| crystal | space group | system | functional | remark | maximum zone-center phonon frequency (no LO-TO splitting) [1/cm] | experimental value |
|---|---|---|---|---|---|---|
| Zr12Cu3Ni | I4/mmm | - | PBEsol | without LO-TO splitting | 214 | - |
| cinnabar-type HgSe | P3_221 | at 0.5 GPa | PET-MAD-S 1.6+D3(BJ) (machine-learned potential) | without LO-TO splitting | 226 | HgSe (F-43m) at ambient pressure: highest zone-centre phonon 133 cm⁻¹ (90 K, Raman scattering) |
| V3C | Pnma | - | PET-OMat-S (machine-learned potential) | without LO-TO splitting | 592 | - |
| WRu2Ga | P4/mmm | - | PBEsol | without LO-TO splitting | 228 | - |
| Cr3Pt4Cu | P4/mmm | - | PBEsol | not the ground state; without LO-TO splitting | 319 | - |
| Cu4Si | I4/m | - | HSE12 | without LO-TO splitting | 262 | - |
| SrAu5Zn | I-4m2 | - | PET-MAD-S 1.6 (machine-learned potential) | without LO-TO splitting | 171 | - |
| Nb2Ru5 | R-3m | - | PET-OMAD-S (machine-learned potential) | without LO-TO splitting | 220 | - |
| HfTi2V2N5 | R3m | - | SevenNet-l3i5 (machine-learned potential) | without LO-TO splitting | 598 | - |
| TaCu3Al | Cmcm | - | PBEsol | without LO-TO splitting | 297 | - |
| Ni4AgAl3 | P4/mmm | - | PET-OMat-S (machine-learned potential) | without LO-TO splitting | 382 | - |
| BaSr4La4 | I4/mmm | - | PBEsol | without LO-TO splitting | 107 | - |
| EuCo4As3 | P4/mmm | - | MACE-MPA-0 (machine-learned potential) | without LO-TO splitting | 300 | - |
| PdFe | Pm-3m | - | optB86b-vdW | not the ground state; without LO-TO splitting | 176 | - |
| Al2Mo5 | R-3m | - | EAM (force field) | without LO-TO splitting | 276 | - |
| ZrTaNb | P3m1 | - | MACE-MPA-0 (machine-learned potential) | without LO-TO splitting | 135 | - |
| Hf2Ir2Co2InGa | P-4m2 | - | PET-OMat-S (machine-learned potential) | without LO-TO splitting | 207 | - |
| Cr3Pt7 | C2/m | - | MACE-MPA-0 (machine-learned potential) | without LO-TO splitting | 206 | - |
| Be3Hg2Zn3S8 | P3m1 | - | PET-OMat-S (machine-learned potential) | without LO-TO splitting | 606 | - |
| AlTeS | P2_1/c | - | PET-OMAD-S (machine-learned potential) | without LO-TO splitting | 360 | - |
| YAgCuCd | F-43m | - | optPBE-vdW | without LO-TO splitting | 164 | - |
| Pt6FeCo5 | Immm | - | MACE-MPA-0 (machine-learned potential) | without LO-TO splitting | 190 | - |
| Co3Pb | Cmcm | - | PET-OMat-S (machine-learned potential) | without LO-TO splitting | 249 | - |
| CoNiAg6 | Cmmm | - | EAM (force field) | without LO-TO splitting | 220 | - |
| LaIrBiO6 | P-31c | - | SevenNet-l3i5 (machine-learned potential) | without LO-TO splitting | 620 | - |
| AcFeO6Br | P312 | - | SevenNet-0 (machine-learned potential) | without LO-TO splitting | 579 | - |
| ScB6As7 | R3 | - | PBEsol | without LO-TO splitting | 649 | - |
| C4H8N10O8 | P-1 | at 2 GPa | PET-OMat-S+D3(BJ) (machine-learned potential) | without LO-TO splitting | 3367 | - |
| Heusler VFe2Al | - | +1% biaxial strain in the (001) plane | PBEsol | without LO-TO splitting | 387 | - |
| HfOS | P2_13 | - | PBEsol | without LO-TO splitting | 596 | - |
| Y2Hf3ScRh6 | I4mm | - | PET-OMat-S (machine-learned potential) | without LO-TO splitting | 235 | - |
| Zr3V3Ir2 | Pmm2 | - | PBEsol | without LO-TO splitting | 302 | - |